DFT results

| crystal | symmetry | method | theoretical energy gap [eV] | lab value |
|---|---|---|---|---|
| CsBiZn<sub>2</sub>Cl<sub>8</sub> (cesium bismuth zinc chloride) | R-3, #148 | r2SCAN+rVV10 | 3.8 | - |
| ScInO3 | Pnma | GW (G0W0@r2SCAN) | 4.8 | - |
| FrN<sub>4</sub> (francium nitride) | P6/mmm, #191 | HSE | 0.0 | - |
| KEuP4O12 | P21 | HSE | 3.4 | - |
| C<sub>9</sub>H<sub>11</sub>AlO<sub>2</sub>S | P-1, #2 | HSE | 4.9 | - |
| La<sub>4</sub>RhAgAu<sub>2</sub> intermetallic | R-3m, #166 | r²SCAN | 0.0 | - |
| Ca2Ni3Sn | R-3m | HSE | 0.0 | - |
| K<sub>3</sub>Bi<sub>2</sub>NpTe<sub>6</sub> (potassium bismuth neptunium telluride) | C2/m, #12 | HSE | 2.3 | - |
| Li<sub>7</sub>Nb<sub>12</sub>O<sub>24</sub> (lithium niobium oxide) | P-1, #2 | HSE | 0.0 | - |
| RbScSe<sub>4</sub>Si | P2<sub>1</sub>/m, #11 | r2SCAN+rVV10 | 1.7 | - |
| β-CrO<sub>4</sub>Sr<sub>2</sub> | - | HSE | 3.6 | CrO4Sr2 (I4/mmm): band gap = 0.3 eV (film, in-plane optical conductivity) |
| Rb<sub>2</sub>K<sub>3</sub>RuO<sub>6</sub> (rubidium potassium ruthenium oxide) | C2/m, #12 | HSE | 1.4 | - |
| CeCuOS | P4/nmm, #129 | HSE | 2.5 | - |
| Cs<sub>2</sub>WF<sub>6</sub> (cesium tungsten fluoride) | P-3m1, #164 | HSE | 2.0 | - |
| C<sub>15</sub>H<sub>12</sub>N<sub>4</sub>O<sub>4</sub> | P-1, #2 | HSE | 3.4 | - |
| HfNa<sub>2</sub>O<sub>8</sub>P<sub>2</sub> | P-3, #147 | r²SCAN | 5.8 | - |